Q: What does PBE give for PbGePBi in R3m, #160?
A: The E_f is 0.32 eV per atom.

Task: estimate the r2SCAN+rVV10 result for CoNiAl2 in Pmn21, #31 (remark: doubtful: it includes the strain energy of another functional's geometry).
Answer: E_f -0.42 eV per atom

Task: estimate the SevenNet-l3i5 (machine-learned potential) result for Al2TaNbO8 in Cm, #8.
Answer: E_f -2.85 eV per atom

Q: What does MACE-MPA-0+D3(BJ) (machine-learned potential) give for RbBH8O7 in P-1, #2?
A: The E_f is -1.43 eV per atom.

Q: What does PBE give for hexagonal nickel(II) sulfide (started as P63mc)?
A: The E_f is -0.28 eV per atom.
In the lab, NiS (P63/mmc) shows a formation enthalpy of -92.8 kJ/mol, or -0.481 eV/atom (NiAs type, 298 K).

Q: What does r2SCAN give for europium(II) hydride in Pnma, #62 (remark: doubtful: it includes the strain energy of another functional's geometry)?
A: The E_f is -0.70 eV per atom.

Task: estimate the PET-MAD-S 1.6+D3(BJ) (machine-learned potential) result for SnGeF8 in C2/m, #12.
Answer: E_f -2.59 eV per atom

Task: estimate the LDA result for HfNi3 in R-3m, #166 (remark: doubtful: it includes the strain energy of another functional's geometry).
Answer: E_f -0.58 eV per atom
In the lab, HfNi3 (P63/mmc) shows a formation enthalpy of -200 kJ/mol.

Task: estimate the AM05 result for ScGaN2 in R-3m, #166 (remark: doubtful: it includes the strain energy of another functional's geometry).
Answer: E_f -0.99 eV per atom

Q: What does SCAN give for GeCdSeTe in P-6m2, #187 (remark: doubtful: it includes the strain energy of another functional's geometry)?
A: The E_f is -0.10 eV per atom.

Q: What does r2SCAN give for YScBN3 in Imm2, #44 (remark: doubtful: it includes the strain energy of another functional's geometry)?
A: The E_f is -0.97 eV per atom.

Q: What does LAK give for HfTi2N3 in I4/mmm, #139?
A: The E_f is -1.82 eV per atom.